Calculated properties

Q: What does DFT-PBEsol give for Pt7Si (space group Fm-3m) (remark: without LO-TO splitting)?
A: The highest optical phonon frequency at Γ is 214 1/cm.

Q: What does DFT-r2SCAN give for Ba4BiO6 (space group R-3c)?
A: The atomic volume is 19.1 Å^3/atom.

Q: What does DFT-PBEsol give for ordered In0.2Ga0.4Al0.4P (space group I-4m2)?
A: The calculated energy gap is 1.23 eV.

Q: What does DFT (LDA) give for CsRb3Pd2H8 (space group P-4) (at 1 GPa)?
A: The calculated minimum vertical band gap is 2.942 eV.

Task: estimate the rev-vdW-DF2 result for SnI4 (space group I-42m).
Answer: atomic volume 45.5 Å^3/atom
In experiments on SnI4 (Pa-3), the volume is 46.07 Å³/atom (diffraction).

Q: What does MS-PBEl give for Sr2IrPtO6 (space group P-3m1)?
A: The density of electronic states g(E) within roughly 0.2 eV on either side of the Fermi level is 0.724 states/eV per atom.

Task: estimate the DFT-r2SCAN result for ordered AuInS1.5Te0.5 (space group C2).
Answer: bulk modulus B0 23 GPa

Task: estimate the HSEsol result for Co2AgCu (space group P4mm).
Answer: calculated energy gap 0.00 eV

Q: What does DFT-HSE06 give for Pd2CuGa (space group P4/mmm) (remark: without LO-TO splitting)?
A: The highest optical phonon frequency at Γ is 221 1/cm.

Task: estimate the DFT-HSE06 result for ordered Ge0.5Sn0.5Se0.25Te0.75 (space group C2/m).
Answer: calculated minimum vertical band gap 0.410 eV

Q: What does PBEsol+DMFT give for RhPtNiGa (space group F-43m)?
A: The maximum long-time d-shell magnetic moment in the paramagnetic phase is 0.626 μB, the largest instantaneous d-shell magnetic moment is 1.177 μB and the quasiparticle mass renormalization is 2.179.

Q: What does HSE06+D3 give for C6H4BClF3AsO2 (space group C2/c)?
A: The atomic volume is 14.1 Å^3/atom.

Q: What does optB86b-vdW give for MnAt2 (space group C2/m)?
A: The maximum local spin moment is 4.282 μB.

Task: estimate the DFT-HSE06 result for ordered InP0.25As0.25Sb0.5 (space group C2).
Answer: calculated energy gap 0.33 eV

Task: estimate the MACE-MPA-0 (machine-learned potential) result for ScZrFeGe2 (space group C2/m).
Answer: atomic volume 17.1 Å^3/atom

Task: estimate the DFT-PBEsol result for ThSnSe3 (space group P21/m).
Answer: lowest ω_opt(Γ) (< 0 if imaginary) 41.81 1/cm

Task: estimate the rMS-RPBEl result for Mn3ZnC2 (space group P63/mmc) (spins ferromagnetic).
Answer: density of electronic states g(E) within roughly 0.4 eV on either side of the Fermi level 0.474 states/eV per atom, near-EF spin polarization -25.76 % and maximum local spin moment 2.297 μB

Q: What does DFT-PBEsol give for CaLaMn4Ge4 (space group P4/mmm)?
A: The stiffness matrix element C13 is 73.64 GPa, the stiffness matrix element C33 is 139.5 GPa, the stiffness matrix element C44 is 72.37 GPa, the maximum local spin moment is 2.093 μB, the Voigt-Reuss-Hill Poisson ratio ν_VRH is 0.262 and the longitudinal sound velocity vl (polycrystalline) is 5.141 km/s.

Q: What does optB88-vdW give for La2SiBr2 (space group R-3m)?
A: The heat of formation is -1.66 eV per atom.

Q: What does DFT-r2SCAN give for TiNi3 (space group Pmmn) (at 10 GPa)?
A: The lattice constant a is 4.015 angstrom, the length of lattice vector b is 4.982 angstrom, the c-axis length is 4.396 angstrom, the density is 8.457 g/cm³, the average nearest-neighbour interatomic distance is 2.459 angstrom and the minimum first-shell distance around Ti is 2.494 angstrom.

Task: estimate the SevenNet-l3i5 (machine-learned potential) result for RbPbGeO3F (space group P-6m2).
Answer: heat of formation -1.61 eV per atom

Q: What does SevenNet-l3i5 (machine-learned potential) give for CaRhO (space group P42/mmc)?
A: The heat of formation is -1.13 eV per atom.

Task: estimate the r2SCAN+D3(BJ) result for ordered GaSe0.25S0.75 (space group C2/m) (C2/m order with 50% unlike pairs).
Answer: heat of formation -0.78 eV per atom

Q: What does HSE12s give for VCrB4 (space group Pmma) (on the lattice of VWB4)?
A: The magnetic moment per atom is 0.48 μB/atom.